DFT results

MoS$_2$Se$_2$W in #187
functional: optB88-vdW
heat of formation: -0.82 eV/atom

GeSi$_2$ in #156
functional: PET-OMat-S (machine-learned potential)
average volume per atom: 21.4 Å³ per atom

AlCo$_3$Nb$_2$ in #65
functional: PET-OMat-S (machine-learned potential)
remark: without LO-TO splitting
highest Γ-point phonon frequency: 375 cm⁻¹

CaSSeSn in #25
functional: WC
remark: doubtful
heat of formation: -1.41 eV/atom

BIn$_3$N$_4$ in #215
functional: r2SCAN
lattice constant a: 4.641 Å
crystal density: 6.832 g/cc
avg. NN distance r$_{NN}$: 1.836 Å

CoIrSi$_2$ in #4
functional: MACE-MPA-0 (machine-learned potential)
heat of formation: -0.60 eV/atom

half-Heusler BiLuNi
functional: PBEsol
crystal density: 11.70 g/cc
avg. NN distance r$_{NN}$: 2.733 Å
lattice constant a: 6.311 Å
⟨d⟩ from the Lu site to its 4 NNs: 2.733 Å
expt.: a = 6.34 Å (half-Heusler (MgAgAs type), single crystal, X-ray diffraction)

Ca2HfZrP4 in P2/m
functional: LAK
electronic DOS in a window of about ±0.4 eV centered on the Fermi energy: 0.096 states/eV per atom

Ca$_2$NiPdZn in #44, P = 20 GPa
functional: PBEsol
lowest optical phonon frequency at Γ (imaginary shown as negative): 111.6 cm⁻¹

GeMgO$_2$ in #186
functional: HSE06
calculated bandgap: 2.38 eV

RbBrF2 in P63/mmc
functional: revTPSS
CBM effective mass: 1.16 m_0

CaO$_3$ in #41, +1% equibiaxial strain in (001)
functional: r2SCAN
largest Ca–ligand distance in the first coordination shell: 3.077 Å
ε$_{zz}$ (z normal to the (001) plane): -0.956 %